{"compound": "4H-silicon carbide", "system": "+3% biaxial strain in the (0001) plane", "method": "PBEsol", "energy relative to the unstrained cell [meV/atom]": 32.35, "mean in-plane stress, positive in tension [GPa]": 15.81}
{"compound": "orthorhombic Ti3NbSi4", "space_group": "Pmmm, #47", "system": "+2.4% biaxial strain in the (001) plane", "method": "PBEsol", "volume [Å³/atom]": 14.8}
{"compound": "GaIn3O6", "space_group": "R3", "method": "HSE06@PBE", "calculated band gap [eV]": 2.90}
{"compound": "orthorhombic ordered Mg0.25Cd0.5Zn0.125Hg0.125Te", "space_group": "Imm2, #44", "system": "+2% biaxial strain in the (001) plane", "method": "PBE", "lattice constant a [Å]": 9.434, "lattice constant b [Å]": 9.440, "lattice constant c [Å]": 12.73, "density [g/cm³]": 5.229, "mean distance to the nearest neighbour [Å]": 2.806, "shortest distance from Te to its first shell of neighbours [Å]": 2.732}
{"compound": "rhombohedral ordered Si0.5Ge0.5", "space_group": "R-3m, #166", "method": "HSE06", "calculated band gap [eV]": 1.01, "experimental value": "Si0.5Ge0.5 (alloy, amorphous): optical gap = 1.43 eV (film, hydrogenated a-Si,Ge:H, about 50 at.% Ge, magnetron sputtered, Tauc plot)"}
{"compound": "rhombohedral ordered GaTe0.5Se0.5", "space_group": "R3m, #160", "system": "-2.25% biaxial strain in the (0001) plane", "method": "MACE-MPA-0+D3(BJ) (machine-learned potential)", "energy relative to the unstrained cell [meV/atom]": 7.325, "mean in-plane stress, positive in tension [GPa]": -1.974}
{"compound": "tetragonal MnLiAs", "space_group": "P4/nmm, #129", "method": "LDA", "net moment [μB/atom]": 0.00}
{"compound": "monoclinic Cu4AgPt", "space_group": "Pm, #6", "method": "EAM (force field)", "lowest optical phonon at the zone centre (negative if imaginary) [cm⁻¹]": 41.76}
{"compound": "WMoO6", "space_group": "P4/n", "method": "PW91", "calculated band gap [eV]": 0.79}
{"compound": "monoclinic B6N5P", "space_group": "Cm, #8", "system": "-1.2% biaxial strain in the (001) plane", "method": "PBE", "remark": "doubtful", "hole mass (harmonic mean over directions) [m_e]": 0.326}
{"compound": "monoclinic ordered Sn0.1Si0.4Ge0.5", "space_group": "Cm, #8", "system": "+1.5% uniaxial strain along [010], other dimensions held", "method": "GFN1-xTB (tight binding)", "calculated smallest direct gap [eV]": 0.762}
{"compound": "GeS (germanium monosulfide)", "system": "free-standing 2D crystal", "method": "LDA", "hole mass (harmonic mean over directions) [m_e]": 0.178, "mean in-plane Young's modulus of the sheet [N/m]": 39.76}
{"compound": "trigonal Mg3O2Se", "space_group": "P-3m1, #164", "method": "PBE", "shear modulus (Hill average) [GPa]": 46.27, "Young's modulus (Hill average) [GPa]": 120.5, "elastic constant C11 [GPa]": 165.8, "elastic constant C12 [GPa]": 88.87, "elastic constant C13 [GPa]": 51.51, "elastic constant C33 [GPa]": 198.8}
{"compound": "tetragonal MnSe (manganese selenide)", "space_group": "I-4m2, #119", "system": "-2.4% biaxial strain in the (110) plane", "method": "PBE", "strain normal to the (110) plane [%]": 3.277}
{"compound": "cubic SnZrBa2O6", "space_group": "Fm-3m, #225", "method": "LDA", "energy of formation [eV/atom]": -3.16}
{"compound": "ZrSnS3Se", "space_group": "P3m1", "method": "rVV10", "lattice constant a [Å]": 3.750, "lattice constant c [Å]": 11.95, "density [g/cm³]": 4.393, "mean distance to the nearest neighbour [Å]": 2.628}
{"compound": "hexagonal Co6TiTa", "space_group": "P-6m2, #187", "method": "PET-OMat-S (machine-learned potential)", "bulk modulus [GPa]": 207}
{"compound": "hexagonal ReTaS4", "space_group": "P-6m2, #187", "method": "PBE+D3(BJ)", "density [g/cm³]": 7.663, "mean distance to the nearest neighbour [Å]": 2.425, "lattice constant a [Å]": 3.262, "lattice constant c [Å]": 11.65, "mean distance from the Re site to its 6 nearest neighbours [Å]": 2.394}
{"compound": "hexagonal ordered ScGa0.5Al0.5O3", "space_group": "P-6m2, #187", "system": "-1.2% biaxial strain in the (11-20) plane", "method": "PBEsol", "strain normal to the (11-20) plane [%]": 1.186}
{"compound": "orthorhombic Nb2Ru2ZrN5", "space_group": "Imm2, #44", "system": "at 10 GPa", "method": "PBE", "longest distance from N to its first shell of neighbours [Å]": 2.287, "change in volume [%]": -3.124}
{"compound": "tetragonal VGeSi", "space_group": "I4mm, #107", "method": "PET-MAD-S 1.6 (machine-learned potential)", "bulk modulus [GPa]": 156}
{"compound": "hexagonal Al3Cu3Ir2", "space_group": "P-6m2, #187", "method": "PBE", "energy of formation [eV/atom]": -0.33}
{"compound": "tetragonal AuSbF2Br2", "space_group": "P4mm, #99", "method": "revPBE+D3(BJ)", "density of states within about 0.2 eV of the Fermi level [states/eV per atom]": 0.144}
{"compound": "orthorhombic ordered Ta0.5Nb0.5P", "space_group": "Imm2, #44", "method": "PET-MAD-S 1.6 (machine-learned potential)", "shear modulus (Hill average) [GPa]": 97.95, "Young's modulus (Hill average) [GPa]": 246.4, "Poisson's ratio (Hill average)": 0.258, "longitudinal speed of sound in a polycrystal [km/s]": 5.845, "transverse speed of sound in a polycrystal [km/s]": 3.338, "elastic Debye temperature [K]": 439.6}
{"compound": "CsH2PO4", "space_group": "P21", "system": "-1.6% biaxial strain in the (001) plane", "method": "PBEsol", "lattice constant a [Å]": 4.796, "lattice constant b [Å]": 6.166, "lattice constant c [Å]": 7.932, "density [g/cm³]": 3.365, "mean distance to the nearest neighbour [Å]": 1.449, "shortest distance from P to its first shell of neighbours [Å]": 1.516, "experimental value": "CsH2PO4 (P21): a = 7.904, b = 6.316, c = 4.895 Å (on the paper's own axes); unstrained CsH2PO4 (P21/m): density = 3.304 g/cm³ (298 K)"}
{"compound": "trigonal Mo2Hf4BN", "space_group": "P-3m1, #164", "method": "PBE", "density of states within about 0.2 eV of the Fermi level [states/eV per atom]": 0.930}
{"compound": "rhombohedral NbWSi2", "space_group": "R-3m, #166", "method": "PBEsol", "calculated band gap [eV]": 0.00}
{"compound": "trigonal ordered AlAs0.5Sb0.5", "space_group": "P3m1, #156", "system": "-3% biaxial strain in the (0001) plane, other dimensions held", "method": "PBEsol", "energy relative to the unstrained cell [meV/atom]": 23.40, "mean in-plane stress, positive in tension [GPa]": -5.060}
{"compound": "Zn3SeTe2", "space_group": "Imm2", "method": "PBEsol", "remark": "doubtful", "static permittivity": 11.4}
{"compound": "B2 PdCu", "space_group": "Pm-3m, #221", "system": "-1% biaxial strain in the (001) plane", "method": "AM05", "remark": "without LO-TO splitting", "top optical phonon [cm-1]": 236}
{"compound": "γ-triphosphorus pentanitride", "method": "LDA", "volume [Å³/atom]": 9.1, "experimental value": "volume = 9.25 Å³/atom (diffraction)"}
{"compound": "rhombohedral MoVN2", "space_group": "R-3m, #166", "method": "PET-OMAD-S (machine-learned potential)", "volume [Å³/atom]": 9.2}